Simulation summary

crystal  symmetry  case  theory  remark  result  experiment
HfWCo₂Si₂  Pmc2₁, no. 26  -  PET-OMat-S (machine-learned potential)  without LO-TO splitting  highest zone-center phonon frequency 457 cm⁻¹  -
Mg2Pb  P-3m1  -  r²SCAN  -  volume 25.2 Å³ per atom  Mg2Pb (Fm-3m): volume = 26.62 Å³/atom (diffraction)
ScSbTe₃  -  Pb_Sc center in a sheet, sublattice concentration 1/4  GGA-PBE  doubtful  work function 5.31 eV  -
CsCl-type NiAl(110) surface  -  film thickness 6.1 Å  r²SCAN  -  density of states within about 0.2 eV of the Fermi level 0.531 states/eV per atom  -
Hf2ZrSnO8  Pm  -  GGA-PBE  -  formation energy -2.91 eV per atom  -
Ta₃Se₄S₂  -  ultrathin sheet  GGA-PBE  -  work function 4.77 eV  -
In2Al2P3As  Cm  -  GGA-PBE  -  mean distance from In to its 4 nearest neighbours 2.566 Å  -
ordered Sn₀.₅Si₀.₅O₂(010) surface  Cmmm, no. 65  film thickness 9.8 Å  GGA-PBE  -  mean distance to the nearest neighbour 1.862 Å; distance between the film's outermost nuclei 8.841 Å; shortest distance between two atoms 1.734 Å  -
Ti₂TaVGe₄Si₄  C222, no. 21  -  GGA-PBEsol  -  volume 14.4 Å³ per atom  -
HfZrTiSe₆  -  In_Ti center in a sheet, sublattice concentration 1/4  GGA-PBEsol  -  work function 5.66 eV  -
Ga7Te10  R32  -  GGA-PBE  -  theoretical widest gap near the Fermi level 0.904 eV; theoretical gap between filled and empty levels 0.904 eV  -
W2S3Se  Pmn21  sheet, 1 layer  HSE03  doubtful  ionization potential 5.61 eV  -
Al₃AsSb₂  P3m1, no. 156  neutral Alᵢ center, 36-atom host supercell, chemical potentials taken from the elemental phases  PET-OMat-S (machine-learned potential)  -  formation energy 2.01 eV  -
TiCoAgAl  P4mm  Hf substituting for Ti, under -3.6% of biaxial strain in the (001) plane, 1 in 8  GGA-PBEsol  -  substitution energy 0.17 eV  -
TiRhCoAl  P4mm  (110) surface, 8.5 Å film  RPBE  -  theoretical band gap 0.00 eV  -
ordered GaTe₀.₅Se₀.₂₅S₀.₂₅  -  ultrathin sheet  HSE  doubtful  ionization potential 5.29 eV  -
marcasite FeTe₂  Pnnm, no. 58  -  GGA-PBEsol  -  density of states within about 0.4 eV of the Fermi level 0.344 states/eV per atom  -
ordered Sr₀.₅Ca₀.₅TiO₃  I4̄2m, no. 121  neutral Ti_Sr center, 40-atom supercell  GGA-PBEsol  doubtful: the moment doesn't fit the electron count, so bands are partly filled on this k-mesh  net spin moment of the cell 1.45 μB; largest spin moment on one atom 0.794 μB  -
orthorhombic PtGe(001) surface  -  film thickness 6.2 Å  GGA-PBE  -  surface energy 1.02 J/m²  -
Sc₃AlIn₂N₆  C2/m, no. 12  -  GGA-PBEsol  doubtful: it includes the strain energy of another functional's geometry  energy of mixing from ScInN2 and ScAlN2 in the C2/m structure 40.22 meV/atom  -
orthorhombic GeSe  -  ultrathin sheet, number of layers: 3  rev-vdW-DF2  -  electron affinity 3.83 eV  GeSe (Pnma): electron affinity = 4.27 eV (ionisation energy less the band gap)
FeB-type HfSi(100) surface  -  film thickness 3.4 Å  GGA-PBEsol  -  mean distance to the nearest neighbour 2.526 Å; distance between the film's outermost nuclei 1.929 Å; shortest distance between two atoms 2.459 Å  -
ordered CdSn₀.₅Ge₀.₅O₃  R3, no. 146  Bi_Ge center, sublattice concentration 1/4  PET-OMat-S (machine-learned potential)  -  substitution energy 2.49 eV  -
AuCu3-type LaPd₃  -  -  WC  doubtful  density of states within about 0.4 eV of the Fermi level 0.236 states/eV per atom  -
ZrO₂  -  slab model of the (100) surface, about 9 Å thick, with titanium in place of the outermost zirconium  BLYP  -  electron affinity 4.22 eV  -
TaW(010) surface  Cmmm, no. 65  film thickness 9.1 Å  GGA-PBE  doubtful: it includes the strain energy of another functional's geometry  surface energy 2.73 J/m²  -
Au(001) surface  I4/mmm, no. 139  film thickness 7.2 Å  GGA-PBEsol  -  theoretical band gap 0.00 eV  bulk Au (Fm-3m): band gap = 0 eV (a metal, no gap)
alpha-SnO  P4/nmm, no. 129  ultrathin sheet, number of layers: 2  PBE+D3(BJ)  -  cleavage energy 0.57 J/m²  -
Ta₂NbC₃  Immm, no. 71  -  GGA-PBEsol  -  volume 11.0 Å³ per atom  -
ordered Hf₀.₅Zr₀.₅N(101̄0) surface  R3̄m, no. 166  film thickness 5.5 Å  r²SCAN  doubtful: it includes the strain energy of another functional's geometry  surface energy 2.67 J/m²  -
Mg₂LaTaO₆(112̄0) surface  R3̄, no. 148  film thickness 5.6 Å  MACE-MPA-0+D3(BJ) (machine-learned potential)  -  surface energy 1.13 J/m²  -
GaAlAsBi(112̄0) surface  R3m, no. 160  film thickness 10.8 Å  PBE+D3(BJ)  -  theoretical smallest direct gap 0.229 eV  -